{"formula": "CuFeHf2O6", "sg": "No. 162", "xc": "r²SCAN+U", "mean atomic volume [A^3/atom]": 12.8}
{"formula": "Mg3NbO5", "sg": "P1", "case": "no spin", "xc": "r²SCAN", "mean atomic volume [A^3/atom]": 10.4}
{"formula": "TiTcO4", "sg": "No. 65", "xc": "r²SCAN", "density ρ [g/cm^3]": 5.40, "decomposition energy (negative if stable) [meV per atom]": 12, "cohesive energy [eV per atom]": 6.20}
{"formula": "Cu5Se3", "sg": "No. 164", "xc": "r²SCAN+rVV10", "mean atomic volume [A^3/atom]": 17.0}
{"formula": "Co3NiAlSi3", "sg": "No. 146", "xc": "r²SCAN", "shear modulus [GPa]": 123, "elastic modulus [GPa]": 311}
{"formula": "Mg2Ti3", "sg": "No. 12", "xc": "r²SCAN", "mean atomic volume [A^3/atom]": 19.3}
{"formula": "Fe9(OH)27·5H2O", "sg": "No. 1", "case": "element: Fe", "xc": "PBEsol+U+V (U and V by linear response)", "maximum local magnetic moment (PBEsol+U+V) [μB]": 3.98}
{"formula": "Fe3RhO6", "sg": "No. 146", "xc": "r²SCAN+U", "net magnetization [μ_B/atom]": 0.50}
{"formula": "Nb3Rh2As2", "sg": "C2/m", "xc": "r²SCAN+rVV10", "net magnetization [μ_B/atom]": 0.00}
{"formula": "VCr2AlC2", "sg": "P63/mmc", "xc": "r²SCAN", "mean atomic volume [A^3/atom]": 10.8}
{"formula": "Bi2Ge2O7", "sg": "No. 46", "case": "without spin polarization", "xc": "r²SCAN", "mean atomic volume [A^3/atom]": 12.2}
{"formula": "MgZr2SnO6", "sg": "No. 14", "xc": "r²SCAN+rVV10", "net magnetization [μ_B/atom]": 0.00}
{"formula": "Pt2TiGe", "sg": "No. 25", "xc": "r²SCAN", "ΔHf [eV per atom]": -0.74}
{"formula": "TaRe4C5", "sg": "No. 38", "case": "(021) slab", "xc": "r²SCAN", "surface formation energy [J/m²]": 3.44}
{"formula": "La3AlO", "sg": "No. 221", "xc": "derived from VASP (SCAN) and from the RPA on formation and cohesion (on r²SCAN's orbitals)", "unsigned error in the DFT E_form relative to RPA [eV per atom]": 0.07}
{"formula": "SrC2 (strontium dicarbide)", "sg": "No. 140", "xc": "r²SCAN", "net magnetization [μ_B/atom]": 0.00}
{"formula": "GeSiN2S", "sg": "P-1", "xc": "r²SCAN+rVV10", "density ρ [g/cm^3]": 3.59, "decomposition energy (negative if stable) [meV per atom]": 144, "cohesive energy [eV per atom]": 4.96}
{"formula": "Sc3WN5", "sg": "R-3m", "xc": "r²SCAN", "mean atomic volume [A^3/atom]": 12.0}
{"formula": "Sr2LaFe3O9", "sg": "No. 165", "xc": "r²SCAN+U", "mean atomic volume [A^3/atom]": 11.7}
{"formula": "SrAlO2F", "sg": "No. 159", "xc": "r²SCAN", "density ρ [g/cm^3]": 3.68, "decomposition energy (negative if stable) [meV per atom]": 149, "cohesive energy [eV per atom]": 5.85}
{"formula": "W9C", "sg": "No. 12", "xc": "r²SCAN", "mean atomic volume [A^3/atom]": 14.8}
{"formula": "TiCo2As", "sg": "No. 225", "xc": "r²SCAN", "mean atomic volume [A^3/atom]": 12.5}
{"formula": "La2NiMnO6", "sg": "R32", "measured": "La2NiMnO6 (cation-ordered double perovskite, P21/c): saturation moment per atom = 0.45 μB (powder, 5 K, magnetometry); La2NiMnO6 (double perovskite): ordered moment = 3 μB (ceramic, for Mn, neutron diffraction)", "xc": "r²SCAN+U", "highest magnetic moment on any atom [μB]": 2.74, "magnetisation μ0M [T]": 0.00, "min(E_non-FM) − EFM [meV per magnetic atom]": -24}
{"formula": "nickeline (nickel monoarsenide)", "sg": "No. 194", "case": "without spin polarization", "measured": "NiAs (niccolite, P63/mmc): density = 7.776 g/cm³ (298 K, X-ray diffraction)", "xc": "r²SCAN+rVV10", "density ρ [g/cm^3]": 7.95, "cohesive energy [eV per atom]": 4.30, "DOS at the Fermi level [per eV per atom]": 0.456}
{"formula": "Al2ZrS5", "sg": "No. 164", "xc": "r²SCAN+rVV10", "density ρ [g/cm^3]": 3.02, "decomposition energy (negative if stable) [meV per atom]": 33, "cohesive energy [eV per atom]": 5.03, "DOS at the Fermi level [per eV per atom]": 0.11}
{"formula": "wurtzite ZnO", "sg": "P63mc", "case": "(11-20) surface", "xc": "r²SCAN", "surface formation energy [J/m²]": 1.17}
{"formula": "Sr2YBiSe5", "sg": "C2/m", "case": "no spin", "xc": "r²SCAN", "ΔHf [eV per atom]": -1.78}
{"formula": "SrC3", "sg": "No. 71", "xc": "r²SCAN+rVV10", "density ρ [g/cm^3]": 3.73, "decomposition energy (negative if stable) [meV per atom]": 200, "cohesive energy [eV per atom]": 6.20, "DOS at the Fermi level [per eV per atom]": 0.20}
{"formula": "Zr2TiO6", "sg": "P21/c", "xc": "r²SCAN", "mean atomic volume [A^3/atom]": 11.5}
{"formula": "Mn3FeSi6", "sg": "No. 27", "xc": "r²SCAN", "remark": "the magnetic order is undecided", "highest magnetic moment on any atom [μB]": 2.24, "magnetisation μ0M [T]": 0.00, "unsigned degree of spin polarisation at EF [%]": 0.00}
{"formula": "MnCoAl2", "sg": "No. 139", "case": "(112) slab", "xc": "r²SCAN", "work function [eV]": 4.62}
{"formula": "LaMn2Al2B", "sg": "P4/mmm", "xc": "r²SCAN", "incompressibility [GPa]": 91}